DFT results

Crystal & Symmetry & Case & Functional & Remark & Volume [Å³ per atom] & experiment \\
\hline
Cu2Mn2AsSb & P4mm & - & SevenNet-l3i5 (machine-learned potential) & not the ground state & 15.6 & - \\
Ga2NP & P3m1 & (0001)-plane biaxial strain: -1% & PBEsol & - & 15.3 & - \\
W5Mo3 & P2 & at 16 GPa & PET-MAD-S 1.6 (machine-learned potential) & - & 14.8 & - \\
manganese monoarsenide (MnAs) & P63/mmc & initialized in the wurtzite phase & LDA & not the ground state & 17.3 & MnAs (Pnma): volume = 16.73 Å³/atom (diffraction) \\